First-principles data

| formula | space group | functional | ΔHf [eV per atom] | experiment |
|---|---|---|---|---|
| Lu2O8PbU | No. 119 | hybrid DFT (HSE06) | -2.75 | - |
| B2BaHfO6 | No. 148 | DFT (r2SCAN) | -3.21 | - |
| Zn8Ti6V6N9 | P-3 | DFT (r2SCAN) | -1.11 | - |
| C16Ga5SnTa22Tl | No. 156 | DFT (r2SCAN) | -0.61 | - |
| Na7O6P | No. 33 | DFT (PBEsol) | -1.75 | - |
| cubic antiperovskite copper palladium nitride | - | DFT (r2SCAN) | 0.06 | - |
| Ba2O8V3 | No. 32 | r²SCAN+U | -2.77 | - |
| Cs2K2Ge2Ta2Si2O15 | C2 | DFT (r2SCAN) | -2.57 | - |
| CsIr2Si2 | I4/mmm | DFT (r2SCAN) | -0.50 | - |
| rock-salt silver chloride | No. 225 | r²SCAN+rVV10 | -0.67 | formation enthalpy -127.07 kJ/mol, or -0.65849 eV/atom (298.15 K) |
| Pt2FeAl | P4/mmm | DFT (r2SCAN) | -0.68 | - |
| CoTa3S6 | P6322 | DFT (r2SCAN) | -1.16 | - |
| Be12Cu8Sc4Zn3Zr2 | No. 139 | DFT-LDA | -0.26 | - |
| Nb6W5Pd | P4/mmm | DFT (r2SCAN) | -0.04 | - |
| In8Pd21V3 | No. 225 | DFT (r2SCAN) | -0.44 | - |
| IrNb3 | No. 223 | DFT (r2SCAN) | -0.49 | - |
| Ga2Ni3Sn | No. 187 | DFT (r2SCAN) | -0.33 | - |
| As4C6Hf9 | No. 164 | DFT (r2SCAN) | -1.00 | - |
| Fe8SnSe18 | P-1 | r²SCAN+rVV10 | -0.31 | - |
| HgN3Zr4 | No. 160 | DFT (r2SCAN) | -1.52 | - |
| GeS3Si | No. 7 | r²SCAN+rVV10 | -0.53 | - |
| Cd3Te2Se | Cc | r²SCAN+rVV10 | -0.58 | - |
| CaNiSi2 | No. 63 | DFT (PBEsol) | -0.66 | - |
| CoGaNb4 | No. 65 | DFT (r2SCAN) | -0.20 | - |
| NaGaS2 | P3m1 | DFT (r2SCAN) | -0.91 | - |
| La3N6O5PrSi4 | No. 198 | DFT (r2SCAN) | -2.38 | - |
| As4MnNi4O26Re2Te | No. 143 | r²SCAN+U+rVV10 | -1.49 | - |
| CuSe2 | Pa-3 | DFT (r2SCAN) | -0.13 | CuSe2 (Pnnm): formation enthalpy -43.1 kJ/mol (at 298 K, by calorimetry) |
| Hf4N5Rb | No. 166 | DFT (r2SCAN) | -1.68 | - |
| B3CrMn2O9 | No. 15 | hybrid DFT (HSE06) | -2.27 | - |
| AgAl2PSSe | No. 5 | hybrid DFT (HSE06) | -0.78 | - |
| Au2CoFe6 | No. 129 | DFT (r2SCAN) | -0.05 | - |